## BiInBr6 in C2
r2SCAN+rVV10 results
cell volume per atom: 33 Å^3/atom

## MgNiAs in Pnma
DFT (r2SCAN) results
cell volume per atom: 15 Å^3/atom

## SbP4O12 in No. 15
DFT (r2SCAN) results
cell volume per atom: 13 Å^3/atom

## HfZn5 intermetallic in No. 65
DFT (r2SCAN) results
cell volume per atom: 15 Å^3/atom

## calcium ruthenium arsenide (CaRu6As4) in No. 187
DFT (r2SCAN) results
cell volume per atom: 15 Å^3/atom

## La2PdAuGe2 in P-6m2
DFT (r2SCAN) results
cell volume per atom: 24 Å^3/atom

## FeRh6Pt intermetallic in No. 187
DFT (r2SCAN) results
cell volume per atom: 14 Å^3/atom

## BAsO3 in No. 2
r2SCAN+rVV10 results
cell volume per atom: 12 Å^3/atom

## YScAl intermetallic in No. 63
DFT (r2SCAN) results
cell volume per atom: 24 Å^3/atom

## lithium yttrium palladium phosphide (LiYPd2P2) in No. 164
DFT (r2SCAN) results
cell volume per atom: 16 Å^3/atom

## C3H9Cl3MnN2O2 in No. 29
r2SCAN+U+rVV10 results
cell volume per atom: 12 Å^3/atom
experiment: volume = 12.39 Å³/atom (293 K, diffraction)

## iron platinum tin oxide (FePtSnO6) in No. 102
r2SCAN+U results
cell volume per atom: 11 Å^3/atom

## Tb4Mg3Co2 intermetallic in No. 10
DFT (r2SCAN) results
cell volume per atom: 24 Å^3/atom

## cesium iridium fluoride (CsIrF6) in No. 148
DFT (r2SCAN) results
cell volume per atom: 18 Å^3/atom

## Ni2Pt5Zn intermetallic in No. 55
DFT (r2SCAN) results
cell volume per atom: 14 Å^3/atom

## RhCaBN in No. 129
DFT (r2SCAN) results
cell volume per atom: 13 Å^3/atom